Computed values

According to vdW-DF3-opt2, C8H6BrN3O2 [P-1] (at 1 GPa) has a calculated smallest direct gap of 2.837 eV.
At the PBEsol+D3(BJ) level, NaCdI3 [R-3] shows a calculated smallest direct gap of 2.353 eV.
According to HSE06@PBE, Sr2BiTaO6 [C2/m] has a calculated smallest direct gap of 3.677 eV.
At the HSE06 level, Cu2ZnGeS4 [Ama2] shows a calculated smallest direct gap of 1.580 eV. Experiment gives Cu2ZnGeS4 (Pmn21) a smallest direct gap of 2.38 eV (300 K, electrolyte electroreflectance).
According to HSE06, CsAgC2 [P42/mmc] has a calculated smallest direct gap of 3.584 eV.
According to CAM-B3LYP, SnGeSe4 [C2/m] (remark: doubtful) has a calculated smallest direct gap of 3.132 eV and a median energy of optical transitions of 7.698 eV.
At the HSE06 level, CrP2 [P-6m2] shows a calculated smallest direct gap of 0.550 eV and a directionally averaged hole effective mass (harmonic mean) of 0.467 m_0.
At the HSE06+D3(BJ) level, TiSTe [P3m1] (under biaxial strain of +3.6% in the (0001) plane) shows a calculated smallest direct gap of 0.390 eV.
According to GW (G₀W₀@HSE06), SbAs3Se6 [P21/m] has a calculated smallest direct gap of 1.192 eV.
According to GGA-PBEsol, SnPbMg2Se2Te2 [P3m1] has a calculated smallest direct gap of 1.295 eV.
At the LDA level, Rb2LiAgBr2Cl2 [Pmm2] shows a calculated smallest direct gap of 2.748 eV.
At the HSE06+D3(BJ) level, Bi4STe5 [Cm] ([010]–[001] shear strain: +1.5%) shows a calculated smallest direct gap of 0.879 eV.
At the GGA-PBEsol level, Bi2TaAsO8 [P2/c] shows a calculated smallest direct gap of 3.464 eV.
According to GW (G₀W₀@HSE06), Li2HfF6 [P-31m] has a calculated smallest direct gap of 12.51 eV.
According to r2SCANh, Sn2MgO3 [Pmn21] (under biaxial strain of -1% in the (001) plane) has a calculated smallest direct gap of 2.170 eV and a median energy of optical transitions of 4.905 eV.
According to HSE06+D3, Ge6H14O5 [C2] (3 GPa) has a calculated smallest direct gap of 4.597 eV.
At the evGW0@r2SCAN level, La3In3Se2S4 [P1] shows a calculated smallest direct gap of 1.980 eV.
At the GGA-PBEsol level, orthorhombic MgSiN2 [Pna21] (at 2 GPa) shows a calculated smallest direct gap of 4.587 eV. When MgSiN2 (Pna21) is measured, the smallest direct gap is 6.35 eV (film, optical transmittance).
According to HSE06+D3(BJ), C6H2F4O2 [P21/c] (+3% (010) biaxial strain, out-of-plane dimension fixed) has a calculated smallest direct gap of 4.306 eV, an E_strain of 2.261 meV per atom and a ⟨σ∥⟩ (tension positive) of 0.982 GPa.
According to HSE06, In2Ga2P2AsSb [C2] has a calculated smallest direct gap of 0.931 eV.
At the HSE06 level, Cd3Be5S4Se4 [P3m1] (4 GPa) shows a calculated smallest direct gap of 1.612 eV and a directionally averaged hole effective mass (harmonic mean) of 0.427 m_0.
According to PBEsol+D3, Cs2SiS3 [C2/m] (+2% uniaxial deformation along [100]) has a calculated smallest direct gap of 2.908 eV.
At the HSE06 level, Lu2TaN3O [Immm] shows a calculated smallest direct gap of 1.212 eV and a directionally averaged hole effective mass (harmonic mean) of 0.281 m_0.
At the DSH level, SnC2N2Se2 [P-1] (1 GPa) shows a calculated smallest direct gap of 3.356 eV.